Within LDA, TiSi3O8 in R-3m is found to have a calculated VBM–CBM gap of 4.16 eV. Within PBE, LaCoO3 in Imma (-4.5% biaxial strain in the (010) plane, other dimensions held) is found to have a calculated VBM–CBM gap of 0.00 eV. In experiments on unstrained LaCoO3 (rhombohedral distorted perovskite, R-3c), the band gap is 0.6 eV.